First-principles data

r²SCAN run on Sc6TiIn5 (Cmmm) finished: site moments (Ti) = 1.75 μB
r²SCAN run on RhPdZnIn (Pmmm) finished: states at the Fermi level = 0.22 per eV per atom
r²SCAN run on ordered Zr0.5Ti0.5Zn (P4/mmm) finished: interband ε2 (0.5 eV) = 49, interband ε2 (0.75 eV) = 44, interband ε2 (1 eV) = 34, interband ε2 (1.25 eV) = 29, interband ε2 (1.5 eV) = 32, interband ε2 (2 eV) = 22
r²SCAN run on ZrNiZn2 (Pmmn) finished: colour CIELAB (L*) = 77, colour CIELAB (a*) = -2, colour CIELAB (b*) = 6, colour CIELAB (C*) = 6
r²SCAN run on Cs2RbIn9 (I-4m2) finished: formation energy = -0.27 eV per atom
r²SCAN+U run on NH4NiGa2(PO4)3·2H2O (C2/c) finished: quadrupole coupling size (Ni) = 1.92 MHz, highest NQR line (Ni) = 1.04 MHz, field gradient Vzz (Ga) = -1.93 ×10²¹ V/m², field gradient's asymmetry (Ga) = 0.66, quadrupole coupling size (Ga) = 7.99 MHz, highest NQR line (Ga) = 4.28 MHz
r²SCAN+rVV10 run on C18H10Br2N2O4 (P21/c) finished: volume = 11.2 Å³ per atom; vs measured: volume = 11.16 Å³/atom (300 K, diffraction)
r²SCAN + spin-orbit coupling run on K3HPo (Pm-3m) finished: valence spin splitting = 0.00 meV, valence spin splitting coefficient α = 0.00 eV Å, conduction spin splitting = 0.00 meV, conduction spin splitting coefficient α = 0.00 eV Å
r²SCAN run on La2Ni4InP3 (P-4m2) finished: volume = 16.4 Å³ per atom
r²SCAN run on ordered Mg0.5Hg0.25Cd0.25S (I-42m) finished: shear modulus = 18.2 GPa, Young's modulus = 49.4 GPa, Poisson ratio = 0.36, density = 4.22 g/cm³, hydrostatic bulk modulus = 59.3 GPa, universal anisotropy index = 1.3
r²SCAN run on Ca3Zn2Sn (Cmmm) (remark: metallic, and in good metals electrons carry most of the heat) finished: bulk over shear modulus = 1.98, longitudinal sound speed = 4.00 km/s, transverse sound speed = 2.20 km/s, mean sound speed = 2.45 km/s, Debye temperature = 247 K, minimum lattice thermal conductivity = 0.54 W/(m K)
r²SCAN run on K2AgCu3F12 (Cm) finished: calculated band gap = 0.00 eV